According to GGA-PBEsol, Zn4Er3Si4 [C2/m, #12] has a density of 7.34 g/cm³ and a DOS at E_F of 0.35 per eV per atom.
At the r2SCAN+U+rVV10 level, the (001) surface of NaNi2AlO6 [P2/m] (no spin) shows an ionization potential (IP) of 6.89 eV.
At the r²SCAN level, Be4Sb2Te3 (113) [P-4m2, #115] shows a surface formation energy of 0.54 J/m².
At the r²SCAN level, NbZrBaRbO6 [P4/nmm, #129] shows an electronic dielectric permittivity ε_el (r2SCAN meta-GGA) of 4.85.
At the r²SCAN level, W18C19 (23-50) [P-6, #174] shows a surface formation energy of 3.40 J/m².
At the HSE level, HfTiO4 [R3] shows a calculated minimum vertical gap between the valence and conduction bands of 4.29 eV.
At the HSE level, Sn5AlCd5Ag12GdTe12Se12 [C2, #5] shows a calculated bandgap energy of 0.77 eV.
According to HSE, Bi7La8IO32 [P1, #1] has a density of 7.51 g/cm³ and an energy relative to the most stable decomposition products of 65 meV/atom.
According to r²SCAN, VSr3O5 [P42_12, #90] has an average volume per atom of 15.4 Å^3/atom.
At the r²SCAN level, CsIO3 [R3m, #160] shows an average volume per atom of 20.6 Å^3/atom. As measured, it has a volume of 20.37 Å³/atom (296 K, diffraction).
At the r2SCAN+rVV10 level, K2AlBrCl4 [Pbcm] shows a total magnetic moment per atom of 0.00 μB per atom.
At the HSE level, W2CdRb4O6F6 [R-3m, #166] shows a calculated minimum vertical gap between the valence and conduction bands of 4.78 eV and a calculated E_g^SOC of 4.76 eV.
According to r²SCAN, V6Sc4C9 [Cm, #8] (spin polarization neglected) has an average volume per atom of 10.6 Å^3/atom.
According to r²SCAN, CuZrGe2 (001) [P4/nmm, #129] has a surface formation energy of 1.48 J/m².
According to r2SCAN+U, MoW2Fe2O12 [P2_1/c, #14] has an average volume per atom of 16.5 Å^3/atom.
According to r2SCAN+rVV10, Co3LaKGe3 [P4/nmm, #129] has a bulk elastic modulus of 47 GPa.
According to r²SCAN, a neutral Ti vacancy defect in Ti6In2N7 [P-3m1, #164] (under titanium-rich conditions) has a defect formation energy of 3.20 eV.
According to r²SCAN, RhIr2O6 [P42/mnm] has a calculated bandgap energy of 0.00 eV.
At the DD-r2SCANH with spin-orbit coupling level, Al2WO6 [P42/mnm] shows a calculated bandgap energy of 3.89 eV.
At the r²SCAN level, Ta4BeSi3As4 [P-42m] shows a total magnetic moment per atom of 0.00 μB per atom.
According to r²SCAN, Tl2Ti2O7 [Fd-3m] has a density of 7.87 g/cm³, an energy relative to the most stable decomposition products of 85 meV/atom and an atomization energy per atom of 5.13 eV atom⁻¹.
According to r²SCAN, TlZr [Cmcm, #63] has an average volume per atom of 23.4 Å^3/atom.
According to r2SCAN+rVV10, HgTe [Pa-3] has an average volume per atom of 31.3 Å^3/atom. When HgTe (F-43m) is measured, the volume is 33.50 Å³/atom (diffraction).
According to r²SCAN, Sn19Mn18Sc3 [C2/m, #12] has a max. atomic moment of 3.71 μB, a magnetic polarization J of 0.00 T, an abs(P(E_F)) of 0.00 % and an energy of the lowest non-ferromagnetic order relative to the ferromagnetic state of -24 meV per magnetic atom.
According to r²SCAN, Cu2NiTi [I4/mmm, #139] has a root-mean-square Fermi speed ⟨v_F²⟩^(1/2) of 3.39 10⁵ m/s, a Drude plasma frequency for E ∥ a of 4.59 eV, a b-axis plasma energy ħω_p of 4.59 eV and an intraband plasma frequency for c-axis polarisation of 2.23 eV.
According to r²SCAN, Cs2K2Ge3Ta2SiO15 [P1, #1] has a density of 4.75 g/cm³, an energy relative to the most stable decomposition products of 41 meV/atom and an atomization energy per atom of 5.54 eV atom⁻¹.
According to r²SCAN, Sr10Co4N9 [P4/n] has a density of 4.42 g/cm³, an energy relative to the most stable decomposition products of 61 meV/atom and an atomization energy per atom of 4.10 eV atom⁻¹.
According to r²SCAN, the (211) surface of LiSrCuGeSe4 [I-4] has a surface formation energy of 0.44 J/m².
At the r2SCAN+rVV10 level, the (001) surface of anti-Ruddlesden-Popper Sr4Sb2O [I4/mmm] shows a surface formation energy of 0.52 J/m².
At the HSE level, SnSr3S4 [Pmmm, #47] shows a calculated minimum vertical gap between the valence and conduction bands of 2.20 eV and a calculated E_g^SOC of 1.93 eV.
According to r²SCAN, In3Zr8Mg2Na2N4 [P3m1, #156] has a ⟨γ⟩_Wulff of 0.70 J/m², a Wulff area ratio A_{hkl}/A_total for the dominant form of 62 %, an ECS flatness of 3.05, an elongation of the crystal's equilibrium form of 1, a sphericity of the equilibrium crystal shape of 0.72 and a formation energy at a particle size of 5 nm of -0.825 eV atom⁻¹.
According to r²SCAN, ZrSn(BO3)2 [R-3] has an average volume per atom of 12.2 Å^3/atom.